First-principles data

Calculations on hole transport in LiLa4AuO8 [Cmmm] with r2SCAN with spin–orbit coupling yield a Seebeck coefficient at 300 K (doping 1e+18 per cm³) of 708 μV/K, a Seebeck coefficient at 300 K (doping 1e+19 per cm³) of 510 μV/K, a Seebeck coefficient at 300 K (doping 1e+20 per cm³) of 312 μV/K and a Seebeck coefficient at 300 K (doping 1e+21 per cm³) of 120 μV/K.
Calculations on Zn3Al2Te6 [R3] with r2SCAN meta-GGA yield a refractive indices for light polarised (across c) of 2.703 and a refractive indices for light polarised (along c) of 2.744.
With r2SCAN meta-GGA, we obtain for magnesium metaborate (MgB2O4) [Pbcn] (temperature: 600 K) a lattice thermal conductivity of 4.4 W/(m K), an isotopically pure lattice thermal conductivity of 4.6 W/(m K), a lattice thermal conductivity in 100 nm grains of 4.2 W/(m K), a lattice thermal diffusivity of 1.3 mm²/s, an isochoric heat capacity of 3.44 MJ/(m³ K) and a heat capacity weighted anharmonic linewidth percent of frequency of 4.6.
With r2SCAN meta-GGA, we obtain for V2AlC [R3m] a resistivity at 300 K (a) of 14 μΩ cm and a resistivity at 300 K (c) of 67 μΩ cm. When V2AlC (MAX phase) is measured, the resistivity is 25 μΩ cm (300 K, residual resistivity ratio 7.1). When V2AlC (P63/mmc) is measured, the resistivity is 25 μΩ cm (300 K).
Calculations on Ba2ScIrO6 [Fm-3m] (temperature: 600 K) with r2SCAN meta-GGA yield a frequency below which heat is carried (50%) of 73 cm-1 and a frequency below which heat is carried (90%) of 214 cm-1.
With r2SCAN meta-GGA, we obtain for Y2Cu2O2TeSe [P4mm] a static dielectric constant of 18.8.
With r2SCAN meta-GGA, we obtain for Ho2Zn(SO4)2(TeO3)2 [P-1] (temperature: 300 K) a median free path (heat carriers) of 15 nm, a median speed (heat carriers) of 2.3 km/s and a median lifetime (heat carriers) of 6.2 ps.
With r2SCAN+rVV10 and PBEsol+U, we obtain for Ba3V2S7 [P6_3] a highest polar longitudinal frequency of 511 cm-1.
With r2SCAN meta-GGA, we obtain for MgZn2F6 [P-31m] (remark: without LO-TO splitting) a highest zone-center phonon of 481 cm-1.
Calculations on In3AsP2 [Cc] with r2SCAN+rVV10 and r2SCAN (remark: signs depend on the cell's orientation) yield a piezoelectric strain coefficient (d31) of 0.0 pC/N, a piezoelectric strain coefficient (d32) of 0.0 pC/N, a piezoelectric strain coefficient (d33) of 0.0 pC/N and a piezoelectric strain coefficient (d35) of 0.0 pC/N.
With r2SCAN with spin–orbit coupling, we obtain for holes in A-type Y2O3 [P-3m1] a highest power factor over relaxation time (with a coefficient of at least 100 microvolt per K, 300 K) of 12 ×10¹⁰ W/(m K² s).
Calculations on BaZnMnF6 [P312] with r2SCAN+U (remark: has imaginary modes; without LO-TO splitting) yield a highest zone-center phonon of 428 cm-1.
Calculations on electrons in the conduction band of Ca3Ta4O12F2 [R-3m] with r2SCAN with spin–orbit coupling yield a Seebeck coefficient at 900 K (doping 1e+18 per cm³) of -744 μV/K, a Seebeck coefficient at 900 K (doping 1e+19 per cm³) of -546 μV/K, a Seebeck coefficient at 900 K (doping 1e+20 per cm³) of -349 μV/K and a Seebeck coefficient at 900 K (doping 1e+21 per cm³) of -161 μV/K.
With HSE06 with spin–orbit coupling, we obtain for electrons in LiTlHPO3 [C2] a Seebeck coefficient at 900 K (doping 1e+18 per cm³) of -781 μV/K, a Seebeck coefficient at 900 K (doping 1e+19 per cm³) of -583 μV/K, a Seebeck coefficient at 900 K (doping 1e+20 per cm³) of -384 μV/K and a Seebeck coefficient at 900 K (doping 1e+21 per cm³) of -184 μV/K.
With r2SCAN meta-GGA, we obtain for InSe3 [P1] a refractive indices for light polarised (at θ = 63° from z and φ = 119° from x) of 2.730, a refractive indices for light polarised (at θ = 82° from z and φ = −147° from x) of 2.889 and a refractive indices for light polarised (at θ = 28° from z and φ = −42° from x) of 3.132.
With HSE06 with spin–orbit coupling, we obtain for hole transport in InSiTe3 [C2/m] a Seebeck coefficient at 300 K (doping 1e+18 per cm³) of 410 μV/K, a Seebeck coefficient at 300 K (doping 1e+19 per cm³) of 224 μV/K, a Seebeck coefficient at 300 K (doping 1e+20 per cm³) of 114 μV/K and a Seebeck coefficient at 300 K (doping 1e+21 per cm³) of 47 μV/K.